First-principles data

With r2SCAN+rVV10, we obtain for Cs<sub>2</sub>KAu<sub>3</sub>Bi<sub>2</sub> (R-3m) a mean atomic volume of 35.6 Å^3/atom.
Calculations on Na<sub>2</sub>Cu(C<sub>5</sub>O<sub>5</sub>)<sub>2</sub>·6H<sub>2</sub>O (P-1) with r2SCAN+rVV10 yield a mean atomic volume of 9.7 Å^3/atom. Experiment gives it a volume of 10.26 Å³/atom (295 K, diffraction).
With r2SCAN+rVV10, we obtain for YGeBi (Cmcm) a mean atomic volume of 25.3 Å^3/atom.
With r2SCAN+rVV10, we obtain for C17H16O4 (P1) a mean atomic volume of 8.7 Å^3/atom. Measurements on it find a volume of 9.29 Å³/atom (273 K, diffraction).